MnO4Sc2 (Fd-3m, #227) by r²SCAN+U -> theoretical energy gap 3.50 eV
ordered GeSe0.5S0.5 (P-1, #2) by HSE06 -> theoretical energy gap 1.54 eV; vs measured: GeSe0.5S0.5 (alloy, Pnma): band gap 1.28 eV (optical absorption)
Lu2Se3 (Fddd) by HSE06 -> theoretical energy gap 2.07 eV
OSn (Pmn21, #31) by HSE06 -> theoretical energy gap 2.08 eV; vs measured: OSn (P4/nmm): band gap 0.7 eV
BaNi4O8 (R-3m, #166) by r²SCAN+U -> theoretical energy gap 0.47 eV
Sc5Pt2Bi (I4/mcm) by r²SCAN -> theoretical energy gap 0.00 eV
BaCl2O8 (Fddd, #70) by r²SCAN -> theoretical energy gap 6.71 eV
LiRbSe (P4/nmm, #129) by HSE06 -> theoretical energy gap 3.38 eV
Cd2P4SiSn (I-4, #82) by HSE06 -> theoretical energy gap 1.96 eV
Fe3V(PO4)4 (Pm) by r²SCAN+U -> theoretical energy gap 1.19 eV
Ti3C2S (P63/mmc) by r²SCAN+rVV10 -> theoretical energy gap 0.00 eV
tetragonal perovskite BaO3Ti by DD-r²SCANH with spin-orbit coupling -> theoretical energy gap 3.86 eV; vs measured: band gap 3.2 eV (tetragonal, approximate)
Cs2GeCl6 (Fm-3m) by HSE06 -> theoretical energy gap 3.30 eV
FeSi-type RuSi (P213) by DD-r²SCANH with spin-orbit coupling -> theoretical energy gap 0.33 eV; vs measured: band gap 0.26 eV (electrical transport)
LuNi2 Laves phase (Fd-3m) by r²SCAN -> theoretical energy gap 0.00 eV
BLi3S3 (Pnma, #62) by HSE06+D3 -> theoretical energy gap 4.03 eV